DFT results

According to PBEsol, the cadmium lead tin sulfide CdPb2SnS4 (space group C2/m, no. 12) (constrained to the MgPb2SnS4 lattice) has a bulk modulus B of 70 GPa.

When unstrained Mn3Rh (Pm-3m) is measured, the ordered moment is 3.5 μB (for Mn, triangular structure, neutron diffraction). According to r2SCAN, Mn3Rh intermetallic (space group P-4m2, no. 115) ([001], [110] shear strain component = +5.4%) has a density of electronic states g(E) within roughly 0.4 eV on either side of the Fermi level of 0.644 states/eV per atom and a largest local magnetic moment (spin contribution) of 3.324 μB.

At the PBEsol level, cubic antiperovskite Ca3GeO (space group Pm-3m) (at 3 GPa) shows a R at 589 nm of 37.27 %, an index of refraction at 589 nm of 3.289, an optical constant k at λ = 589 nm of 1.606, an index of refraction at 193 nm of 1.141 and an optical constant k at λ = 193 nm of 1.415.

According to WC, SrMgPd4Sn2 intermetallic (space group R-3m, no. 166) has a density of electronic states g(E) within roughly 0.2 eV on either side of the Fermi level of 0.448 states/eV per atom.

According to G0W0+BSE, BaSnF6 (space group Fm-3m) has an electron–hole binding energy of the lowest direct excitonic state of 3.338 eV, a lowest bright exciton energy of 7.878 eV and a RI at 589 nm (incl. excitons) of 1.354.

When C7H5F2NO (P21) is measured, the volume is 10.34 Å³/atom (123 K, diffraction). At the r²SCAN+D3(BJ) level, C7H5F2NO (space group P21, no. 4) shows an average volume per atom of 9.8 A^3/atom.

At the LDA level, MgPb4S5 (space group R-3m) (remark: doubtful: the gap is so narrow that the bands may be inverted) shows a hole conductivity effective mass (directional harmonic mean) of 0.167 m_e.

According to PBEsol, Fe6BSi2 (space group P-62m, no. 189) (remark: without LO-TO splitting) has a highest phonon wavenumber at q = 0 (without LO–TO splitting) of 635 1/cm.

According to MN15-L, Se2S (space group P21, no. 4) ((001) in-plane biaxial strain of -2.4%) has a hole conductivity effective mass (directional harmonic mean) of 1.088 m_e.

At the HSE06 level, ferroelectric LiTaO3 (space group R3c, no. 161) ([0001], [11-20] shear strain component = +2.25%) (remark: doubtful) shows a hole conductivity effective mass (directional harmonic mean) of 2.048 m_e.

At the PET-OMat-S (machine-learned potential) level, the vanadium copper silicide V5CuSi2 (space group P-4m2, no. 115) shows a bulk modulus B of 168 GPa.

According to mBEEF, MnPt7 intermetallic (space group Cmmm, no. 65) ((001) in-plane biaxial strain of +1.5%) has a density of electronic states g(E) within roughly 0.2 eV on either side of the Fermi level of 1.014 states/eV per atom, a spin polarization near E_F of 12.24 % and a largest local magnetic moment (spin contribution) of 4.106 μB.

At the r2SCAN level, the lithium aluminum selenide LiAlSe2 (space group I-42d, no. 122) shows a ΔH_f of -1.28 eV per atom.

In the lab, unstrained ZnGeAs2 (I-42d) shows a band gap of 1.15 eV. At the r²SCAN0 level, chalcopyrite ZnGeAs2 (space group I-42d) (+1.6% uniaxial strain along [100]) shows a calculated E_g^dir of 1.733 eV.

At the PBEsol level, La3Cu2 intermetallic (space group I4/mmm, no. 139) shows an average volume per atom of 25.0 A^3/atom.

According to r2SCAN, CuOF (space group Pna21, no. 33) has a magnetic moment of 0.17 μB per atom.

At the PBEsol level, Co7Sn intermetallic (space group Fm-3m, no. 225) (uniaxial strain ε = +1.6% along [110]) shows an average volume per atom of 11.5 A^3/atom.

At the r²SCAN+SOC level, the aluminum indium gallium nitride Al4InGaN2 (space group P-6m2, no. 187) shows an average volume per atom of 13.5 A^3/atom.

At the PET-OMAD-S+D3(BJ) (machine-learned potential) level, In2SeS (space group P-6m2, no. 187) shows a ΔH_f of -0.50 eV per atom.

At the PBEsol level, Zr2FeZn3 intermetallic (space group P63/mmc, no. 194) shows a lowest zone-centre optic mode frequency (negative when imaginary) of 97.59 1/cm.

According to PBEsol, the osmium nickel arsenide Os2Ni9As (space group P4/mmm, no. 123) has an average volume per atom of 11.2 A^3/atom.

In experiments on N2 (Pa-3), the optical gap is 8.5 eV (film, 6 K, VUV absorption). According to evGW@r²SCAN, N (space group R-3c) has a calculated VBM–CBM gap of 15.13 eV.

When La3Ni2O6 (I4/mmm) is measured, the volume is 13.83 Å³/atom (298 K, diffraction). According to HSEsol, T′-type La3Ni2O6 has an average volume per atom of 13.3 A^3/atom.

According to WC, Zn2Pb5S5Se2 (space group Cm) has a calculated E_g^dir of 1.098 eV.